compound	symmetry	measured	functional	remark	result
Na3H(OH)2	Cccm	-	GGA-PBE	-	bulk modulus 22 GPa
Mn2RhPt	I4/mmm	-	r²SCAN	-	formation energy -0.60 eV/atom
MnFeSb	F-43m, cubic	-	r²SCAN	-	largest atomic moment 3.94 μB; magnetisation 0.43 T; size of the spin polarisation at Fermi level 95 %; lead of parallel spins over the best other order -172.7 meV per magnetic atom
NbOsSb	F-43m, cubic	-	GGA-PBE	-	theoretical band gap 0.25 eV
K2HgSn	Cmcm, orthorhombic	-	r²SCAN+rVV10	-	volume 36.5 Å³/atom
LiCuHgBr4	I-4	-	r²SCAN	-	density 4.91 g/cm³; energy above competing phases 15 meV/atom; cohesive energy 2.43 eV/atom
NH4GeBr3	R3m, rhombohedral	-	r²SCAN+D4	-	formation energy -0.57 eV/atom
LiCuNbBr7	C2, monoclinic	-	r²SCAN+rVV10	-	volume 27.0 Å³/atom
CsTl4F5	R-3m, rhombohedral	-	r²SCAN	-	net magnetic moment 0.00 μB/atom
Sr2CdTeO6	P21/c	-	r²SCAN	-	net magnetic moment 0.00 μB/atom
SrCuSF	P4/nmm	band gap = 3.1 eV	HSE	-	theoretical band gap 2.81 eV
Tl6SnI10	P-31m, trigonal	-	HSE06, on r²SCAN+rVV10's cells	-	slope of the HSE06 band gap with the logarithm of the volume 5.14 eV; HSE06 gap's slope with pressure -264.6 meV per GPa
MgMn6P4	P-6m2, hexagonal	-	GGA-PBE	-	largest atomic moment 1.90 μB; magnetisation 0.00 T; size of the spin polarisation at Fermi level 0.0 %; lead of parallel spins over the best other order -6 meV per magnetic atom
anticotunnite lithium sulphide	-	Li2S (Fm-3m): formation enthalpy = -445.6 kJ/mol	r²SCAN+rVV10	-	formation energy -1.46 eV/atom
CrFeB8	P21, monoclinic	-	GGA-PBE	-	net magnetic moment 0.00 μB/atom
ThRhGe	Pnma, orthorhombic	-	r²SCAN	-	volume 20.4 Å³/atom
Ir6Sn5B2	P-62m	-	GGA-PBE	-	density 13.36 g/cm³; energy above competing phases -6 meV/atom; cohesive energy 5.83 eV/atom; states at Fermi level 0.23 per eV per atom
MnGe (manganese monogermanide)	P63/mmc, hexagonal	-	r²SCAN	-	volume 16.3 Å³/atom
vesignieite BaCu3V2O8(OH)2	C2/m, monoclinic	-	r²SCAN	-	theoretical least direct gap 1.08 eV
HfGa3	Pm-3m, cubic	HfGa3 (I4/mmm): formation enthalpy = -169 kJ/mol (give or take 0.028, by direct synthesis calorimetry)	GGA-PBE	-	formation energy -0.34 eV/atom
Zr3Fe	C2/m, monoclinic	-	r²SCAN	-	density 6.77 g/cm³; energy above competing phases 77 meV/atom; cohesive energy 5.43 eV/atom; states at Fermi level 0.96 per eV per atom
Hf2Au	I4/mmm, tetragonal	-	GGA-PBE	-	net magnetic moment 0.00 μB/atom
SrPuO4	C2/m, monoclinic	-	r²SCAN	the magnetic order is undecided	net magnetic moment 0.33 μB/atom
LaFeMoO6	C2/m, monoclinic	-	r²SCAN+U	-	volume 13.1 Å³/atom